DFT results

Compound & Symmetry & System & Method & Remark & Result & measured \\
\hline
Ga$_2$O$_3$ & R$\bar{3}$ & P = 9 GPa & DFT-PBEsol & - & mean atomic volume 9.7 A^3/atom & Ga2O3 (C2/m) at ambient pressure: volume 10.44 Å³/atom (273 K, diffraction) \\
ZrRu$_3$C & Pm$\bar{3}$m & - & MACE-MPA-0 (machine-learned potential) & - & mean atomic volume 13.8 A^3/atom & - \\
Y2ZnAl & Fm-3m & - & DFT-r2SCAN & - & E$_f$ -0.45 eV per atom & - \\
AgCdInS$_3$ & Cm & - & DFT-r2SCAN & doubtful & m$_h$* (harmonic average over directions) 0.981 mₑ & - \\
MgCdZn$_2$O$_4$ & R3m & - & DFT-HSE06 & - & computed E$_{gap}$ 2.01 eV & - \\
NbRu$_2$Ni & P4/mmm & - & AM05 & - & computed E$_{gap}$ 0.00 eV & - \\
Al$_2$Te$_3$Se$_2$ & Cm & - & DFT-r2SCAN & - & mean atomic volume 30.4 A^3/atom & - \\
NbCu5 & F-43m & at 6 GPa & DFT-PBEsol & - & min. optical phonon freq. at Γ (imag. as negative) 88.24 1/cm & - \\